First-principles data

At the WC level, Co1 In2 Li4 Zn1 (No. 160) (under biaxial strain of +1.6% in the (10-10) plane) shows a volume of 16 A^3/atom.
At the PBEsol level, Al5 As6 In1 (No. 8) (remark: doubtful) shows a lattice constant b of 12.19 Å.
According to SevenNet-0 (machine-learned potential), AlTaO4 (aluminium tantalate) (No. 65) (pressure: 15 GPa) has a volume of 10 A^3/atom. Experimentally, AlTaO4 (C2/m) at ambient pressure has a volume of 11.73 Å³/atom (diffraction).
According to PBE, an atomically thin sheet of Mo2 S3 Se1 (uniaxial ε = +1.5% along the shortest lattice translation) has an average electron effective mass of 0.46 m₀.
At the PET-OMat-S (machine-learned potential) level, Ni4 Pt1 Si10 (No. 71) shows a lowest q = 0 optical phonon frequency ν_opt (minus sign if imaginary) of 67.42 cm^-1.
At the HSE06@PBE level, an atomically thin sheet of AlCl3 (aluminium chloride) (biaxial in-plane strain ε = +3%) shows an ionization potential of 9.1 eV.
At the PBE level, Al3 Ga1 In1 N5 (No. 160) (under biaxial strain of +2% in the (0001) plane) shows a strain component in the direction normal to (0001) of -0.801 %.
At the HSE06@PBE level, P4 Tl1 Y3 Zn1 (No. 215) (under biaxial strain of +1.6% in the (001) plane) shows a calculated band gap Eg of 1.5 eV.
At the r2SCAN level, an atomically thin sheet of Mo1 Se4 W1 shows a calculated band gap Eg of 1.7 eV.
At the PBE level, hexagonal zinc sulphide (starting from the wurtzite structure) (remark: doubtful: the k-mesh, or the interpolation on it, may be too coarse) shows a formation energy from the elements of -0.8 eV per atom. Experimentally, ZnS (F-43m) has a formation enthalpy of -206.1 kJ/mol.
At the r2SCAN level, Sn2HfTiO6 (Fm-3m) (on the lattice of Pb2HfTiO6) shows a calculated band gap Eg of 2.2 eV.
According to PBEsol+D3, Mg4TeSe3 (P-43m) has a calculated minimum direct band gap of 2.208 eV.
At the LDA level, B2 C3 Cd6 O3 (No. 25) shows a calculated band gap Eg of 0.0 eV.
According to PBEsol, Al7 Ga1 N8 (No. 156) has a volume of 11 A^3/atom.
At the r2SCAN level, cubic perovskite potassium tin iodide (No. 221) shows a formation energy from the elements of -1.1 eV per atom.
At the PBE level, Mg1 O7 Si2 Sn1 (No. 5) (+3.38% shear, axes [001] and [010]) (remark: doubtful) shows a hole effective mass (harmonic mean over directions) of 2.381 m₀.
At the MACE-MPA-0 (machine-learned potential) level, La2 Lu1 O6 Y1 (No. 156) (-2.25% biaxial strain in (0001), no Poisson relaxation) shows an energy relative to the unstrained structure of 16.07 meV/atom and a mean in-plane stress (negative in compression) of -8.101 GPa.
At the r2SCAN level, F6 Mg1 Mn1 Na1 (No. 15) shows a magnetic moment per atom of 0.4 Bohr magnetons per atom.
According to optB88-vdW, C1 Ge1 Si1 Sn1 (No. 156) (under biaxial strain of -3% in the (0001) plane) has a calculated band gap Eg of 0.0 eV.
At the MACE-MPA-0+D3(BJ) (machine-learned potential) level, O6 Sn5 (No. 14) (uniaxial [001] strain of -2%) shows an energy relative to the unstrained structure of 1.370 meV/atom and an applied uniaxial stress (σ > 0 for tension) of -1.252 GPa.
According to r2SCAN, an atomically thin sheet of S1 Te1 Ti1 (with the lattice vectors of HfSTe) (remark: doubtful) has an ionization potential of 5.2 eV.
At the HSE06 level, Ga6 N5 P1 (No. 8) shows a calculated minimum direct band gap of 0.749 eV.
According to SevenNet-0 (machine-learned potential), Br2 I1 K3 (No. 187) has a formation energy from the elements of -1.8 eV per atom.
According to MACE-MPA-0 (machine-learned potential), C1 In2 O1 Ti4 (No. 164) (under biaxial strain of -1% in the (0001) plane) has an energy relative to the unstrained structure of 2.232 meV/atom and a mean in-plane stress (negative in compression) of -2.364 GPa.